Computed values

formula	symmetry	case	experimental value	theory	remark	highest-frequency Γ mode without LO–TO splitting [cm-1]
cotunnite hafnium(IV) oxide	-	-1% uniaxial strain along [010]	unstrained HfO2 (P21/c): highest zone-centre phonon = 773 cm⁻¹ (Raman scattering)	PBEsol	without LO-TO splitting	693
Pb4Hg2Se2TeS3	C2, no. 5	-	-	r2SCAN	without LO-TO splitting	252
MgZnTh2N4	Pmm2	-	-	PBEsol	without LO-TO splitting	576
Zr2HgN (zirconium mercury nitride)	Cmcm, no. 63	-	-	r2SCAN	without LO-TO splitting	524
zinc-blende BeS	F-43m	-2% uniaxial strain along [001]	-	PET-OMat-S (machine-learned potential)	without LO-TO splitting	564
digallium trisulfide (Ga2S3)	Fddd, no. 70	-	Ga2S3 (Cc): highest zone-centre phonon = 411 cm⁻¹ (powder, infrared spectroscopy)	r2SCAN	without LO-TO splitting	357
Li2YO6I	R-3, no. 148	at 4 GPa	-	PBEsol	without LO-TO splitting	761
B2AsSb	R3m, no. 160	-	-	PET-OMAD-S (machine-learned potential)	without LO-TO splitting	664
La-In-Ga compound La3In2Ga	P-3m1, no. 164	-	-	HSE06	without LO-TO splitting	147
PS2	C2/m, no. 12	-	-	rVV10	without LO-TO splitting	484
InGa3P2Sb2	R3m, no. 160	+4.5% shear strain between [11-20] and [1-100]	-	r2SCAN	without LO-TO splitting	356
Na2CaMgAs2	P-4m2	-	-	HISS	without LO-TO splitting	278
strontium metavanadate (SrV2O6)	C2/m, no. 12	-	-	GAM	without LO-TO splitting	949
magnesium zirconium trioxide (MgZrO3)	R-3, no. 148	-	-	r2SCAN	without LO-TO splitting	662
LiAlI4	I-4	-1.5% biaxial strain in the (100) plane	-	HSE06	without LO-TO splitting	342
VIrGe (vanadium iridium germanide)	F-43m, no. 216	-	-	r2SCAN	without LO-TO splitting	239